Computed values

## scandium zirconium nitride ScZr4N5 (I4/m)
HSE06 results
calculated band gap: 0.00 eV

## sodium strontium tantalum sulfide NaSrTaS4 (P21/m)
r2SCAN+rVV10 results
calculated band gap: 2.56 eV

## cobalt tantalum telluride CoTaTe2 (P3m1)
HSE06 results
calculated band gap: 0.84 eV

## C8H16N2O3 (P-1)
r2SCAN+rVV10 results
calculated band gap: 5.01 eV

## gadolinium terbium silver telluride GdTbAg2Te4 (Cmm2)
HSE06 results
remark: 4f levels left out
calculated band gap: 1.44 eV

## Co3O3(PO4) (R3m)
HSE06 results
calculated band gap: 2.92 eV

## potassium calcium cadmium arsenide K2CaCdAs2 (P-4m2)
r2SCAN+rVV10 results
calculated band gap: 1.09 eV

## NaAg2MnCl6 (P1)
HSE06 results
calculated band gap: 0.22 eV

## potassium lithium lead selenide KLiPbSe2 (C2/m)
r2SCAN+rVV10 results
calculated band gap: 1.71 eV

## yttrium oxide fluoride (Fddd)
HSE06 results
calculated band gap: 6.65 eV
experiment: YOF (R-3m): band gap 7.2 eV (powder)

## Ba2PtBi2 intermetallic (C2/m)
r2SCAN+rVV10 results
calculated band gap: 0.00 eV

## PdAu3In intermetallic (Cmcm)
r²SCAN results
calculated band gap: 0.00 eV